Simulation summary

Within PBEsol, Ti2Fe4Al3 (R-3m) (remark: the magnetic order is undecided) is found to have a maximum local moment m$_{max}$ of 0.99 μ_B, a magnetisation μ$_{0M}$ of 0.32 T, a Fermi-level spin polarization magnitude of 39 % and a magnetic energy difference ΔE = E$_{other}$ − E$_{FM}$ (lowest-energy other order) of 2 meV per magnetic atom.
Within r2SCAN, FeCo5Ge3 (P63/mcm) is found to have a maximum local moment m$_{max}$ of 2.84 μ_B, a magnetisation μ$_{0M}$ of 0.50 T, a Fermi-level spin polarization magnitude of 36 % and a magnetic energy difference ΔE = E$_{other}$ − E$_{FM}$ (lowest-energy other order) of -21 meV per magnetic atom.
tetragonal FeNiPt$_{2}$ (P4/mmm) was studied in r2SCAN, where its maximum local moment m$_{max}$ equals 3.48 μ_B, its magnetisation μ$_{0M}$ equals 1.11 T, its Fermi-level spin polarization magnitude equals 52 % and its magnetic energy difference ΔE = E$_{other}$ − E$_{FM}$ (lowest-energy other order) equals 34.9 meV per magnetic atom.
orthorhombic Sc$_{3}$S (Cmcm) was studied in r2SCAN (remark: the magnetic order is undecided), where its maximum local moment m$_{max}$ equals 0.16 μ_B, its magnetisation μ$_{0M}$ equals 0.00 T, its Fermi-level spin polarization magnitude equals 0.00 % and its magnetic energy difference ΔE = E$_{other}$ − E$_{FM}$ (lowest-energy other order) equals -2 meV per magnetic atom.
orthorhombic YFeCo (Imma) was studied in r2SCAN, where its maximum local moment m$_{max}$ equals 2.71 μ_B, its magnetisation μ$_{0M}$ equals 0.75 T, its Fermi-level spin polarization magnitude equals 40 % and its magnetic energy difference ΔE = E$_{other}$ − E$_{FM}$ (lowest-energy other order) equals 113 meV per magnetic atom.
monoclinic Mn$_{2}$VO$_{3}$(PO$_{4}$) (Cm) was studied in r2SCAN+U, where its maximum local moment m$_{max}$ equals 4.13 μ_B, its magnetisation μ$_{0M}$ equals 0.88 T and its magnetic energy difference ΔE = E$_{other}$ − E$_{FM}$ (lowest-energy other order) equals 2 meV per magnetic atom.
Within HSE06, CuMn2Ti3(PO4)6 (P1) (remark: the magnetic order is undecided) is found to have a maximum local moment m$_{max}$ of 4.34 μ_B and a magnetisation μ$_{0M}$ of 0.24 T.
Within HSE06, orthorhombic perovskite YbCrO$_{3}$ is found to have a maximum local moment m$_{max}$ of 2.41 μ_B, a magnetisation μ$_{0M}$ of 0.00 T and a magnetic energy difference ΔE = E$_{other}$ − E$_{FM}$ (lowest-energy other order) of -15 meV per magnetic atom. When it is measured, the ordered moment is 2.8 μB (orthorhombic perovskite, for Cr, neutron diffraction).
Within r2SCAN, trigonal CaMn$_{2}$As$_{2}$ (P$\bar{3}$m1) is found to have a maximum local moment m$_{max}$ of 4.05 μ_B, a magnetisation μ$_{0M}$ of 0.00 T and a magnetic energy difference ΔE = E$_{other}$ − E$_{FM}$ (lowest-energy other order) of -328.9 meV per magnetic atom.
tetragonal Mn$_{3}$Pd$_{7}$ (I4/mmm) was studied in r2SCAN (remark: the magnetic order is undecided), where its maximum local moment m$_{max}$ equals 4.21 μ_B, its magnetisation μ$_{0M}$ equals 0.00 T, its Fermi-level spin polarization magnitude equals 0.00 % and its magnetic energy difference ΔE = E$_{other}$ − E$_{FM}$ (lowest-energy other order) equals -88 meV per magnetic atom.
Within r2SCAN, trigonal Ti$_{6}$Ga$_{2}$N (P$\bar{3}$m1) is found to have a maximum local moment m$_{max}$ of 0.22 μ_B, a magnetisation μ$_{0M}$ of 0.00 T, a Fermi-level spin polarization magnitude of 0.00 % and a magnetic energy difference ΔE = E$_{other}$ − E$_{FM}$ (lowest-energy other order) of -4 meV per magnetic atom.
orthorhombic SmMoFe$_{11}$ (Imm2) was studied in r2SCAN (remark: 4f moments left out), where its maximum local moment m$_{max}$ equals 2.96 μ_B, its magnetisation μ$_{0M}$ equals 1.74 T, its Fermi-level spin polarization magnitude equals 3 % and its magnetic energy difference ΔE = E$_{other}$ − E$_{FM}$ (lowest-energy other order) equals 63 meV per magnetic atom.
perovskite CaTcO$_{3}$ was studied in r2SCAN, where its maximum local moment m$_{max}$ equals 1.53 μ_B, its magnetisation μ$_{0M}$ equals 0.00 T and its magnetic energy difference ΔE = E$_{other}$ − E$_{FM}$ (lowest-energy other order) equals -241 meV per magnetic atom.
Within r2SCAN+U, orthorhombic Cu$_{2}$OF$_{2}$ (Fddd) is found to have a maximum local moment m$_{max}$ of 0.72 μ_B, a magnetisation μ$_{0M}$ of 0.00 T and a magnetic energy difference ΔE = E$_{other}$ − E$_{FM}$ (lowest-energy other order) of -13 meV per magnetic atom.
trigonal ZnRu$_{2}$O$_{6}$ (P321) was studied in r2SCAN, where its maximum local moment m$_{max}$ equals 1.15 μ_B, its magnetisation μ$_{0M}$ equals 0.00 T, its Fermi-level spin polarization magnitude equals 4 % and its magnetic energy difference ΔE = E$_{other}$ − E$_{FM}$ (lowest-energy other order) equals -165 meV per magnetic atom.
double perovskite La$_{2}$MnTiO$_{6}$ was studied in r2SCAN+U, where its maximum local moment m$_{max}$ equals 4.18 μ_B, its magnetisation μ$_{0M}$ equals 0.00 T and its magnetic energy difference ΔE = E$_{other}$ − E$_{FM}$ (lowest-energy other order) equals -3 meV per magnetic atom.
Within r2SCAN+U, betaII-Li$_{2}$MnSiO$_{4}$ is found to have a maximum local moment m$_{max}$ of 4.08 μ_B, a magnetisation μ$_{0M}$ of 0.00 T and a magnetic energy difference ΔE = E$_{other}$ − E$_{FM}$ (lowest-energy other order) of -5 meV per magnetic atom.
rhombohedral ZnRhF$_{6}$ (R$\bar{3}$) was studied in r2SCAN (remark: the magnetic order is undecided), where its maximum local moment m$_{max}$ equals 0.58 μ_B, its magnetisation μ$_{0M}$ equals 0.12 T and its magnetic energy difference ΔE = E$_{other}$ − E$_{FM}$ (lowest-energy other order) equals 0.0 meV per magnetic atom.
Within r2SCAN, orthorhombic DyMnSi (Pnma) (remark: 4f moments left out) is found to have a maximum local moment m$_{max}$ of 3.62 μ_B, a magnetisation μ$_{0M}$ of 0.00 T, a Fermi-level spin polarization magnitude of 0.00 % and a magnetic energy difference ΔE = E$_{other}$ − E$_{FM}$ (lowest-energy other order) of -132 meV per magnetic atom. In the lab, it shows an ordered moment of 9.1 μB (for Dy, 2 K, powder neutron diffraction).
triclinic Cu$_{5}$FeO$_{8}$ (P$\bar{1}$) was studied in r2SCAN+U (remark: the magnetic order is undecided), where its maximum local moment m$_{max}$ equals 3.92 μ_B, its magnetisation μ$_{0M}$ equals 0.23 T, its Fermi-level spin polarization magnitude equals 85 % and its magnetic energy difference ΔE = E$_{other}$ − E$_{FM}$ (lowest-energy other order) equals -71 meV per magnetic atom.
SrCo2V2O8 (I41cd) was studied in r2SCAN+U, where its maximum local moment m$_{max}$ equals 2.58 μ_B, its magnetisation μ$_{0M}$ equals 0.00 T and its magnetic energy difference ΔE = E$_{other}$ − E$_{FM}$ (lowest-energy other order) equals -14 meV per magnetic atom.
orthorhombic MnAl$_{3}$ (Cmcm) was studied in r2SCAN, where its maximum local moment m$_{max}$ equals 2.53 μ_B, its magnetisation μ$_{0M}$ equals 0.00 T, its Fermi-level spin polarization magnitude equals 0.00 % and its magnetic energy difference ΔE = E$_{other}$ − E$_{FM}$ (lowest-energy other order) equals -114 meV per magnetic atom.
Within r2SCAN, NdEuMn4Ge4 (P4/mmm) (remark: 4f moments left out; the magnetic order is undecided) is found to have a maximum local moment m$_{max}$ of 6.77 μ_B, a magnetisation μ$_{0M}$ of 0.41 T, a Fermi-level spin polarization magnitude of 25.3 % and a magnetic energy difference ΔE = E$_{other}$ − E$_{FM}$ (lowest-energy other order) of -90 meV per magnetic atom.
monoclinic Na$_{2}$CrF$_{4}$ (P2$_{1}$/c) was studied in HSE06 (remark: the magnetic order is undecided), where its maximum local moment m$_{max}$ equals 3.11 μ_B, its magnetisation μ$_{0M}$ equals 0.51 T and its magnetic energy difference ΔE = E$_{other}$ − E$_{FM}$ (lowest-energy other order) equals 0.0 meV per magnetic atom.
cubic Co$_{3}$InC (Pm$\bar{3}$m) was studied in r2SCAN, where its maximum local moment m$_{max}$ equals 1.04 μ_B, its magnetisation μ$_{0M}$ equals 0.62 T, its Fermi-level spin polarization magnitude equals 1 % and its magnetic energy difference ΔE = E$_{other}$ − E$_{FM}$ (lowest-energy other order) equals 31 meV per magnetic atom.
Within r2SCAN, monoclinic CaLaC (C2/m) (remark: the magnetic order is undecided) is found to have a maximum local moment m$_{max}$ of 0.10 μ_B, a magnetisation μ$_{0M}$ of 0.07 T and a Fermi-level spin polarization magnitude of 18 %.
1T-Li$_{2}$NiO$_{2}$ was studied in r2SCAN+U, where its maximum local moment m$_{max}$ equals 1.69 μ_B, its magnetisation μ$_{0M}$ equals 0.00 T and its magnetic energy difference ΔE = E$_{other}$ − E$_{FM}$ (lowest-energy other order) equals -1 meV per magnetic atom.
orthorhombic Gd$_{3}$NbO$_{7}$ (Cmcm) was studied in r2SCAN (remark: the magnetic order is undecided), where its maximum local moment m$_{max}$ equals 6.88 μ_B, its magnetisation μ$_{0M}$ equals 0.55 T and its magnetic energy difference ΔE = E$_{other}$ − E$_{FM}$ (lowest-energy other order) equals -2 meV per magnetic atom.
Within r2SCAN, Mn2Co (Imma) (remark: the magnetic order is undecided) is found to have a maximum local moment m$_{max}$ of 3.45 μ_B, a magnetisation μ$_{0M}$ of 0.00 T, a Fermi-level spin polarization magnitude of 0.00 % and a magnetic energy difference ΔE = E$_{other}$ − E$_{FM}$ (lowest-energy other order) of -163 meV per magnetic atom.
Within r2SCAN, C15 YFe$_{2}$ is found to have a maximum local moment m$_{max}$ of 2.58 μ_B, a magnetisation μ$_{0M}$ of 0.86 T, a Fermi-level spin polarization magnitude of 75 % and a magnetic energy difference ΔE = E$_{other}$ − E$_{FM}$ (lowest-energy other order) of 81 meV per magnetic atom. Experiment gives it an ordered moment of 1.77 μB (MgCu2 type, for Fe) and a saturation moment per atom of 0.967 μB (cubic, magnetization).
orthorhombic MnIrO$_{4}$ (Cmmm) was studied in r2SCAN, where its maximum local moment m$_{max}$ equals 2.71 μ_B, its magnetisation μ$_{0M}$ equals 0.40 T, its Fermi-level spin polarization magnitude equals 65 % and its magnetic energy difference ΔE = E$_{other}$ − E$_{FM}$ (lowest-energy other order) equals 17 meV per magnetic atom.
tetragonal MnFe$_{2}$Co$_{3}$ (P4/mmm) was studied in r2SCAN, where its maximum local moment m$_{max}$ equals 3.34 μ_B, its magnetisation μ$_{0M}$ equals 2.37 T, its Fermi-level spin polarization magnitude equals 80 % and its magnetic energy difference ΔE = E$_{other}$ − E$_{FM}$ (lowest-energy other order) equals 183 meV per magnetic atom.